Within PBE+D3(BJ), ordered GaTe₀.₅Se₀.₅ (P3m1, trigonal) is found to have an electron band mass of 0.09 m₀.

Within r²SCAN, a neutral vacant silver site (VAg) (next to 4 Ag, 4 Ni and 4 Sn) in Ag₃CuNi₂Sn₂ (Amm2, orthorhombic) (32-atom supercell) is found to have a DOS within ~0.4 eV of EF of 0.482 states/eV per atom.

Within LDA, the (100) surface of TiPtSi2 (Pmn21) (4.0 Å film) is found to have a DOS within ~0.2 eV of EF of 0.621 states/eV per atom.

a Tl₂WCl₆(111) slab (Fm3̄m, cubic) (thickness t = 5.8 Å) was studied in PET-OMAD-S (machine-learned potential), where its specific surface energy equals 0.1 J/m^2.

A neutral lithium interstitial defect (Liᵢ) in Ge₂SiN₄ (Cc, monoclinic) (28-atom cell, μi = μi(pure element)) was studied in revPBE+D3 (remark: doubtful: it includes the strain energy of another functional's geometry), where its ΔEf equals 3.0 eV.

a cubic KSF(110) slab (Fm3̄m, cubic) (thickness t = 5.7 Å) was studied in GGA-PBEsol, where its specific surface energy equals 0.2 J/m^2.

WPN (P3m1, trigonal) was studied in RPBE, where its compression modulus equals 239 GPa.

Within GGA-PBE, cadmium on the lithium site (CdLi) in LiRhO₂ (I4₁/amd, tetragonal) (1 out of 8) (remark: doubtful) is found to have a net spin magnetic moment per cell of 0.098 μB and a max. atomic spin moment ms of 0.031 μB.

Within LDA, TaNbO₅ (Amm2, orthorhombic) (remark: doubtful: the cell and its end members may not have kept one structure) is found to have an energy relative to the composition-weighted average of Ta₂O₅ and Nb₂O₅ in their Cmmm forms of -0.553 meV atom⁻¹.

Within HSE06@PBE, a nanosheet of WSeTe (P3̄m1, trigonal) (number of layers: 3) is found to have a theoretical smallest valence-to-conduction band gap at the same k-point of 1.971 eV.

Within GFN1-xTB (tight binding), ordered Si₀.₁₂₅Ge₀.₈₇₅ (P4̄3m, cubic) is found to have a S-wave velocity of the polycrystalline material of 2.742 km s⁻¹ and a Debye temperature from elastic constants of 315.6 K.

Within GGA-PBEsol, TaWN₂ (P3m1, trigonal) is found to have a DOS within ~0.2 eV of EF of 0.761 states/eV per atom and a Fermi velocity averaged over the Fermi surface of 2.746 10⁵ m/s.

Within PBE+D3(BJ), HfSSe (P3m1, trigonal) is found to have a lattice constant a of 3.655 Å, a lattice constant c of 5.926 Å, a ρ of 7.013 g/cc, a mean nearest-neighbour distance of 2.579 Å and an avg. distance from Se to its 3 NNs of 2.668 Å.

Within GGA-PBE, CdHg₅Se₅S (Pm, monoclinic) is found to have a ρ of 7.148 g/cc, a mean nearest-neighbour distance of 2.664 Å, a lattice constant a of 7.597 Å, a b lattice parameter of 4.390 Å, a lattice constant c of 10.74 Å and a β (conventional cell) of 90.04 °.

Cd₄Zn₂Te₃S₃ (C2, monoclinic) was studied in PET-MAD-S 1.6+D3(BJ) (machine-learned potential), where its ΔHf equals -0.7 eV per atom.

a HfZr₂CN₂(010) slab (Immm, orthorhombic) (thickness t = 9.2 Å) was studied in GGA-PBE, where its specific surface energy equals 1.4 J/m^2.

Ga₅AlSb₆ (Pm, monoclinic) was studied in SevenNet-0 (machine-learned potential), where its ΔHf equals -0.1 eV per atom.

an aluminium antimonide(110) slab (thickness t = 11.0 Å) was studied in HSE06@PBE, where its ionization potential equals 5.2 eV. When it is measured, the ionisation energy is 5.22 eV (single crystal, (110) face, 2e+17 carriers per cm³, 300 K, p-type, photoemission threshold).

Si substituting for Al (site 2 of 3) in Be2Al3GaO8 (Pm) (1 in 9) was studied in GGA-PBE, where its lattice constant a equals 7.632 Å, its b lattice parameter equals 2.955 Å, its lattice constant c equals 7.704 Å, its average distance from the dopant site to its 4 nearest neighbors equals 1.651 Å and its atomic volume change ΔΩ/Ω0 equals -0.087 %.

Within GGA-PBE, a HfPtGe₂(100) slab (Pmn2₁, orthorhombic) (thickness t = 3.8 Å) is found to have an electron affinity χ of 4.1 eV.

Within SevenNet-l3i5+D3(BJ) (machine-learned potential), a nanosheet of hafnium(IV) oxide (P3̄m1, trigonal) (number of layers: 2) is found to have a cleaving energy of 0.4 J/m^2.

Within rev-vdW-DF2, Hg₂TeO₄ (P2/c, monoclinic) is found to have a volume of 19 Å^3/atom.

BiSbTe (P3m1, trigonal) was studied in GGA-PBEsol (remark: doubtful), where its G_VRH equals 24.76 GPa, its Young's modulus (Voigt–Reuss–Hill average) equals 62.10 GPa, its single-crystal elastic constant C11 equals 83.76 GPa, its single-crystal elastic constant C12 equals 23.21 GPa, its single-crystal elastic constant C13 equals 29.93 GPa and its single-crystal elastic constant C33 equals 52.12 GPa.

Within HSE06@PBE, a BaPbS₂(112̄0) slab (R3̄m, rhombohedral) (thickness t = 4.3 Å) is found to have a theoretical energy gap of 3.2 eV.

The (100) surface of Pt2Si (I4/mmm) (9.8 Å film) was studied in GGA-PBEsol, where its specific surface energy equals 1.8 J/m^2.

Within HSE06@PBE, a nanosheet of rhombohedral tungsten(IV) sulfide (1 monolayer) is found to have a theoretical energy gap of 2.5 eV. When WS2 (R3m) is measured, the optical gap is 2.02 eV (film, 1 layer, photoluminescence band centre).

A sheet of GaSe was studied in PBE+D4, where its ionization potential equals 5.8 eV.

Within GGA-PBEsol, Au₂SnTe₃ (Imm2, orthorhombic) is found to have a theoretical energy gap of 0.0 eV.

a β-trisilicon tetranitride(0001) slab (thickness t = 5.8 Å) was studied in SCAN (remark: doubtful: it includes the strain energy of another functional's geometry), where its specific surface energy equals 2.9 J/m^2. In the lab, Si3N4 (phase not stated) shows a mean surface energy of 1.8 J/m² (powder, clean, not oxidised).

Within WC, C40 tantalum disilicide (P6₂22, hexagonal) is found to have a DOS within ~0.4 eV of EF of 0.300 states/eV per atom.

Within PBE0, an ordered Cd₀.₇₅Zn₀.₂₅O(010) slab (C2/m, monoclinic) (thickness t = 4.9 Å) is found to have a theoretical smallest valence-to-conduction band gap at the same k-point of 1.669 eV. Measurements on bulk Cd0.75Zn0.25O (alloy, Fm-3m) find an optical gap of 2.8 eV.

Within mBJ, antimony on the silicon site (SbSi) in GeSiN₂O (Cm, monoclinic) (1 out of 6) is found to have a net spin magnetic moment per cell of 1 μB and a max. atomic spin moment ms of 0.239 μB.